Simulation summary

Compound	Space group	Functional	Remark	Result	experimental value
ZrNi₃	Fmmm, no. 69	DFT (LDA)	-	computed VBM–CBM gap 0.0 eV	-
MgZn₂S₂Te	P3m1, no. 156	DFT-PBEsol	-	cell volume per atom 23 Å³ per atom	-
Ti₃Pt₂Si	P4/mmm, no. 123	HSEsol	without LO-TO splitting	highest phonon wavenumber at q = 0 (without LO–TO splitting) 374 cm-1	-
FeTe	P6₃/mmc, no. 194	SevenNet-0 (machine-learned potential)	-	cell volume per atom 18 Å³ per atom	volume 17.67 Å³/atom (diffraction)